DFT results

At the r²SCAN level, BaSrAu3Ge4As (Pmm2) shows a volume per atom of 22 Å³ per atom.

According to HSE06, Fe3GeO4 (I-42m) (6 GPa) (remark: not the ground state) has a volume per atom of 12 Å³ per atom.

At the r²SCAN level, PtAu3Pd3Al (C2/c) shows a volume per atom of 16 Å³ per atom.

At the SevenNet-l3i5 (machine-learned potential) level, Sn2GeSiP4 (I-4) (remark: doubtful: it relaxed to a cell whose proportions differ from the given one's by over 8%) shows a volume per atom of 24 Å³ per atom.

At the rigid-ion Morse (force field) level, BaSr3Zr4O12 (P-42m) (-0.5% isotropic strain within the (001) plane) shows a volume per atom of 14 Å³ per atom.

According to rVV10, C4H10N2Se4 (P21/c) has a volume per atom of 12 Å³ per atom.

According to r²SCAN, Ge3SnSe2Te2 (P4mm) has a volume per atom of 27 Å³ per atom.

At the SevenNet-l3i5 (machine-learned potential) level, HfTiRuNi (P4mm) shows a volume per atom of 16 Å³ per atom.

According to r²SCAN, MgPd2Si2 (Cmcm) has a volume per atom of 16 Å³ per atom.

According to HSE06, CsIn3 (I-4m2) (-1% uniaxial deformation along [001]) has a volume per atom of 36 Å³ per atom. In the lab, unstrained CsIn3 (I-4m2) shows a volume of 34.77 Å³/atom (diffraction).

At the r²SCAN level, NaAgTa2N4 (P1) (8 GPa) shows a volume per atom of 14 Å³ per atom.

At the r²SCAN level, Pb4V3O10 (I4/mmm) shows a volume per atom of 12 Å³ per atom.

At the GFN1-xTB (tight binding) level, carbon (C) (R-3m) (+1% uniaxial deformation along [0001]) shows a volume per atom of 9 Å³ per atom. Experiment gives unstrained C (Fd-3m) a volume of 5.67 Å³/atom (293 K, diffraction).

According to PBEsol, In5Al2N3As4 (R3m) has a volume per atom of 21 Å³ per atom.

According to PBEsol, In4AlSb5 (R-3m) has a volume per atom of 27 Å³ per atom.

According to PET-OMat-S+D3(BJ) (machine-learned potential), C12H10Cl2HgN2O4 (P-1) (-1.5% isotropic strain within the (001) plane) has a volume per atom of 11 Å³ per atom. As measured, unstrained C12H10Cl2HgN2O4 (P-1) has a volume of 11.63 Å³/atom (298 K, diffraction).